Calculated properties

Formula; Space group; System; Theory; Remark; Result; experiment
Ti3TeSe2; C2/m; -; r2SCAN+D3(BJ); -; "density of states within about 0.4 eV of the Fermi level 0.662 states/eV per atom; energy of mixing from TiTe and TiSe in the P4/nmm structure 11.64 meV/atom"; -
In5 P2 Sb3 (010); Immm; 5.8 Å film; DFT-LDA; -; density of states within about 0.2 eV of the Fermi level 0.656 states/eV per atom; -
Ge2 Na2 S6 Zn1; Cc; Hg_{Na} center (6-fold site), 1 in 8; vdW-DF-cx; -; "net spin moment of the cell 0.995 μB; largest spin moment on one atom 0.372 μB"; -
Mg3 Zr2 (10-11); R-3m; 11.0 Å film; HSE06 hybrid DFT; -; work function 3.70 eV; -
Ga2 In5 Se2 Te5; P1; V_{In}^{×} center (site 2 of 5), 42-atom cell; SOGGA; -; density of states within about 0.4 eV of the Fermi level 0.367 states/eV per atom; -
Cs4 O4 Pt1 (010); C2/m; 13.2 Å film; DFT (PBEsol); -; work function 3.40 eV; -
As3 Ga7 In1 P5; Pm; -; optB88-vdW; -; "computed widest gap near the Fermi level 0.748 eV; computed gap between filled and empty levels 0.748 eV"; -
Ba2N; R-3m; (10-11) surface, 10.1 Å film; r2SCAN meta-GGA; -; work function 2.01 eV; -
Te4 Ti1 Zr1; P2/m; Ge_{Te} center (next to 1 Ti and 2 Zr), 1 in 16; r2SCAN meta-GGA; -; density of states within about 0.4 eV of the Fermi level 0.384 states/eV per atom; -
Ir2Pt; -; (010) film, about 12 Å thick, with Co for the outermost Ir; HSE06 hybrid DFT; doubtful; work function 4.73 eV; -
Cd4 La3 Pt4; Immm; -; r2SCAN meta-GGA; -; volume 23.2 Å³ per atom; -
wurtzite-derived beryllium silicon nitride; -; Ga_{Be} center, 1 in 8; DD-RSH-CAM; -; "computed widest gap near the Fermi level 4.252 eV; computed gap between filled and empty levels 2.260 eV; net spin moment of the cell 1 μB; largest spin moment on one atom 0.077 μB"; -
Ag1 Bi1 Ni3 Sn2 (010); Cm; 10.4 Å film; r2SCAN meta-GGA; -; surface energy 0.94 J/m²; -
Bi1 Ir1 S1 (100); Pca2_1; 12.3 Å film; DFT (PBEsol); -; work function 4.57 eV; -
Ni3Al; P63/mmc; (10-10) surface, 8.7 Å film; EAM (force field); -; surface energy 2.12 J/m²; -
Au1 Cs1 Se2 Te1; C2/c; V_{Te}^{×} center, 30-atom cell, from the pure elements; r2SCAN meta-GGA; -; defect formation energy 0.53 eV; -
Al2 As1 In1 P2 (10-10); P6_3mc; 10.4 Å film; DFT (PBEsol); -; electron affinity 4.05 eV; -
Ac1 Na2 Se4 Y1; P2/m; Pb_{Na} center (site 1 of 2), 1 in 8; r2SCAN meta-GGA; -; substitution energy 2.69 eV; -
barium sulphate; Pnma; V_{S}^{×} center, 48-atom cell; GW (G₀W₀@r2SCAN); doubtful; computed widest gap near the Fermi level 4.766 eV; -
dimagnesium silicide (111); Fm-3m; 11.0 Å film; HSE06@PBE; -; computed band gap 1.00 eV; bulk Mg2Si (antifluorite, Fm-3m): band gap 0.77 eV (0 K, indirect)
Al1 Mg2 Pd1 (0001); P6_3/mmc; 8.6 Å film; BLYP; -; density of states within about 0.2 eV of the Fermi level 0.325 states/eV per atom; -
TaRu3; P63/mmc; neutral Ta vacancy, 24-atom cell; TM; -; density of states within about 0.4 eV of the Fermi level 1.133 states/eV per atom; -
O8 Ta2 Zn3; C2/c; Au_{Zn} center (site 2 of 2), 1 in 6; DSH; -; "computed widest gap near the Fermi level 3.367 eV; computed gap between filled and empty levels 3.367 eV; net spin moment of the cell 1 μB; largest spin moment on one atom 0.541 μB"; undoped O8 Ta2 Zn3 (C2/c): band gap 4.5 eV (powder, UV-Vis diffuse reflectance)
Ga1 Pt4 Zn3 (100); I4/mmm; 4.0 Å film; HSE06 hybrid DFT; doubtful; density of states within about 0.2 eV of the Fermi level 0.348 states/eV per atom; -